First-principles data

Al2BN3 in P3m1 (at 4 GPa) was studied in DFT-r2SCAN, where its directionally averaged hole effective mass (harmonic mean) equals 0.816 m0.
Within DFT-PBE, Tl3BiF6 in Fm-3m (at 0.5 GPa) is found to have a directionally averaged hole effective mass (harmonic mean) of 0.391 m0.
Within LAK, orthorhombic Cd2MgO4Sn in Amm2 (uniaxial [010] strain of +2%) is found to have a directionally averaged hole effective mass (harmonic mean) of 0.724 m0.
kochkarite (Bi4PbTe7) (uniaxial [11-20] strain of +2.4%) was studied in GLLB-SC, where its directionally averaged hole effective mass (harmonic mean) equals 0.095 m0.
Within DFT (LDA), trigonal ordered W0.5Mo0.5Te2 in P-3m1 (-1.6% isotropic strain within the (0001) plane) is found to have a directionally averaged hole effective mass (harmonic mean) of 0.588 m0.
Within DFT-PBEsol, trigonal ordered W0.5Mo0.5Se2 in P-3m1 (at a pressure of 6 GPa) is found to have a directionally averaged hole effective mass (harmonic mean) of 0.791 m0.
tetragonal Au2BaO4 in I4_1/a was studied in PW91 (remark: doubtful), where its directionally averaged hole effective mass (harmonic mean) equals 2.370 m0.
Within GFN1-xTB (tight binding), orthorhombic Ge6Si5Sn in Pmm2 (remark: doubtful: the gap is so narrow that the bands may be inverted) is found to have a directionally averaged hole effective mass (harmonic mean) of 0.307 m0.
trigonal LuO3Y in P3m1 was studied in DFT-PBEsol, where its directionally averaged hole effective mass (harmonic mean) equals 0.800 m0, its shear modulus (VRH average) equals 50.36 GPa, its VRH Young's modulus equals 136.7 GPa, its elastic stiffness constant C11 equals 272.0 GPa and its elastic stiffness constant C12 equals 160.1 GPa.
Within DFT-r2SCAN, monoclinic CrCuO2 in C2/m (uniaxial [001] strain of +1.6%) is found to have a directionally averaged hole effective mass (harmonic mean) of 1.575 m0 and a maximum spin magnetic moment on a single atom of 2.802 Bohr magnetons. As measured, CrCuO2 (R-3m) has an ordered moment of 2.8 μB (for Cr, give or take 0.2, the largest moment of an elliptical helix, at 5 K, by neutron diffraction, on a single crystal).
rhombohedral AlAs2In6P5 in R3m (+1.5% isotropic strain within the (0001) plane) was studied in DFT-PBEsol (remark: doubtful: the gap is so narrow that the bands may be inverted), where its directionally averaged hole effective mass (harmonic mean) equals 0.085 m0.
A two-dimensional structure of Hf3SSe5 (under an in-plane biaxial strain of +1.6%) was studied in DFT-PBE, where its directionally averaged hole effective mass (harmonic mean) equals 0.203 m0, its strain energy equals 4.385 meV atom⁻¹ and its mean in-plane stress (σ_xx + σ_yy)/2 (negative in compression) equals 1.261 N/m.
Within DFT-r2SCAN, orthorhombic AsFeI in Pmn2_1 is found to have a directionally averaged hole effective mass (harmonic mean) of 0.827 m0, a shear modulus (VRH average) of 63.09 GPa, a VRH Young's modulus of 150.6 GPa, a Poisson's ratio (Hill) of 0.193 and a longitudinal sound speed in the polycrystalline material of 4.780 km s⁻¹.
Within DFT-PBE, InGaO3 in R32 (remark: doubtful) is found to have a directionally averaged hole effective mass (harmonic mean) of 2.211 m0.
Within DFT-PBEsol, orthorhombic ordered Sn0.25Si0.75O2 in Cmmm is found to have a directionally averaged hole effective mass (harmonic mean) of 1.359 m0.
rhombohedral BiLiO3 in R-3c was studied in SCAN (remark: doubtful), where its directionally averaged hole effective mass (harmonic mean) equals 2.492 m0.
Within rev-vdW-DF2, orthorhombic AlB7N8 in Fmm2 (remark: doubtful) is found to have a directionally averaged hole effective mass (harmonic mean) of 1.270 m0.
trigonal S5SeSn3 in P3m1 (-1.5% isotropic strain within the (0001) plane) was studied in PBE+D3(BJ), where its directionally averaged hole effective mass (harmonic mean) equals 0.490 m0, its strain energy equals 4.837 meV atom⁻¹ and its avg. in-plane stress (+ = tension) equals -2.262 GPa.
Within DFT-PBE, Zr2GeSiO8 in I-4 (-1.2% uniaxial strain along [001]) (remark: doubtful) is found to have a directionally averaged hole effective mass (harmonic mean) of 1.502 m0.
Within GFN1-xTB (tight binding), h-BN (+3% isotropic strain within the (0001) plane) (remark: doubtful) is found to have a directionally averaged hole effective mass (harmonic mean) of 1.320 m0.
orthorhombic Ba2O6SnTi in Pmm2 (uniaxial [001] strain of +0.8%) was studied in DFT-r2SCAN (remark: doubtful), where its directionally averaged hole effective mass (harmonic mean) equals 1.169 m0.
Within LAK, rhombohedral Cd2O6SnTi in R3 ((0001)-plane biaxial strain: +2%, cell clamped out of plane) (remark: doubtful) is found to have a directionally averaged hole effective mass (harmonic mean) of 1.583 m0.
tetragonal ZrOS in P4/nmm (+1% uniaxial strain along [110]) was studied in DFT-PBEsol, where its directionally averaged hole effective mass (harmonic mean) equals 0.454 m0, its strain energy equals 1.008 meV atom⁻¹ and its tension-positive uniaxial stress equals 2.563 GPa.
KScTi2O6 in I-42m was studied in DFT-PBEsol, where its directionally averaged hole effective mass (harmonic mean) equals 1.031 m0.
Within DFT-PBEsol, trigonal ordered Ge0.2Si0.8C in P3m1 is found to have a directionally averaged hole effective mass (harmonic mean) of 0.549 m0.
hexagonal Cs2N2SeZn3 in P6/mmm was studied in DFT-PBE, where its directionally averaged hole effective mass (harmonic mean) equals 0.592 m0.
cubic Ge2In2O7 was studied in DFT-PBE (remark: doubtful), where its directionally averaged hole effective mass (harmonic mean) equals 1.862 m0.
hexagonal AlGaO6Sc2 in P-6m2 was studied in DFT-r2SCAN, where its directionally averaged hole effective mass (harmonic mean) equals 1.193 m0.
Within DFT-PBEsol, tetragonal HfMnO6Sr2 in I4/m (remark: doubtful) is found to have a directionally averaged hole effective mass (harmonic mean) of 2.962 m0.
tetragonal BaGaLiP2 in I-4m2 was studied in GLLB-SC, where its directionally averaged hole effective mass (harmonic mean) equals 0.332 m0.
Within DFT-PBEsol, trigonal Mg3SeTe2 in P-3m1 is found to have a directionally averaged hole effective mass (harmonic mean) of 0.315 m0.
tetragonal NbO10TaV2 in P4 was studied in DFT-PBE (remark: doubtful), where its directionally averaged hole effective mass (harmonic mean) equals 1.624 m0.